Simulation summary

r²SCAN+rVV10 run on Ga2TaTe5 in No. 14 finished: volume = 31 Å³/atom
r²SCAN+rVV10 run on Y3CuAs2O2 in Amm2 finished: volume = 18 Å³/atom
r²SCAN run on Co12Ni10GeB6 in Fm-3m finished: volume = 10 Å³/atom
r²SCAN+U run on CuZnV2O6 in No. 5 finished: volume = 11 Å³/atom
r²SCAN+rVV10 run on Ge2Se5 in C2221 finished: volume = 28 Å³/atom
r²SCAN+rVV10 run on InC2 in No. 14 finished: volume = 15 Å³/atom
r²SCAN run on SrBi2NiSe5 in P21/c finished: volume = 26 Å³/atom
optB86b-vdW run on dititanium carbide in No. 164 finished: volume = 13 Å³/atom
r²SCAN run on silica in No. 5 finished: volume = 14 Å³/atom; vs experimental value: SiO2 (P3221): volume = 12.56 Å³/atom (298 K, diffraction)
r²SCAN+rVV10 run on In3SbS4 in No. 166 finished: volume = 24 Å³/atom
r²SCAN+rVV10 run on Co3MnSe4 in No. 139 finished: volume = 18 Å³/atom
r²SCAN run on CoNiPd2 in No. 10 finished: volume = 13 Å³/atom
r²SCAN+rVV10 run on MgCoTe3 in P21 finished: volume = 24 Å³/atom
r²SCAN run on AlF in P321 finished: volume = 13 Å³/atom
r²SCAN+rVV10 run on Ge2MoO7 in No. 14 finished: volume = 10 Å³/atom
r²SCAN run on Ge4O7 in No. 14 finished: volume = 11 Å³/atom
r²SCAN run on Ca3Zn2S5 in No. 31 finished: volume = 22 Å³/atom
r²SCAN+rVV10 run on Sn3GeTe4 in No. 6 finished: volume = 31 Å³/atom
r²SCAN run on TlCuF6 in No. 225 finished: volume = 16 Å³/atom
r²SCAN run on aluminum phosphate in No. 70 finished: volume = 21 Å³/atom; vs experimental value: AlPO4 (P3121): volume = 12.89 Å³/atom (diffraction)
r²SCAN+rVV10 run on Zn2TiTe4 in No. 11 finished: volume = 28 Å³/atom
r²SCAN+rVV10 run on CoGa2VTe6 in No. 164 finished: volume = 27 Å³/atom
r²SCAN run on Ba2PF in No. 14 finished: volume = 29 Å³/atom
r²SCAN+rVV10 run on GaSn3As5 in No. 16 finished: volume = 26 Å³/atom